Simulation summary

Q: What does r2SCAN+U give for PuCs$_{2}$Br$_{4}$ (space group #139)?
A: The volume is 45 Å³ per atom.

Task: estimate the DFT-r2SCAN result for ZnRhNiSc (space group #216).
Answer: volume 14 Å³ per atom

Q: What does r2SCAN+rVV10 give for Na$_{3}$I$_{2}$Cl (space group #71)?
A: The volume is 29 Å³ per atom.

Task: estimate the DFT-r2SCAN result for Ir$_{9}$RhMn$_{2}$ (space group #123).
Answer: volume 14 Å³ per atom

Q: What does DFT-r2SCAN give for BiPd$_{2}$ (space group #63)?
A: The volume is 19 Å³ per atom.

Task: estimate the DFT-r2SCAN result for Ba2AlAmO5 (space group P21).
Answer: volume 17 Å³ per atom

Q: What does r2SCAN+U+rVV10 give for K2TlCu2Cl6 (space group C2/m)?
A: The volume is 28 Å³ per atom.

Q: What does DFT-r2SCAN give for Al$_{4}$AuPtY$_{2}$ (space group #38)?
A: The volume is 19 Å³ per atom.

Q: What does DFT-r2SCAN give for Zn$_{3}$Pt$_{2}$Sc$_{4}$ (space group #164)?
A: The volume is 18 Å³ per atom.

Q: What does r2SCAN+rVV10 give for Sc$_{3}$SBr$_{7}$ (space group #156)?
A: The volume is 28 Å³ per atom.

Task: estimate the r2SCAN+rVV10 result for C$_{12}$H$_{16}$Br$_{2}$CuN$_{4}$O$_{4}$ (space group #14).
Answer: volume 10 Å³ per atom

Q: What does DFT-r2SCAN give for UAs (space group #221)?
A: The volume is 22 Å³ per atom.
In experiments on UAs (Fm-3m), the volume is 23.96 Å³/atom (diffraction).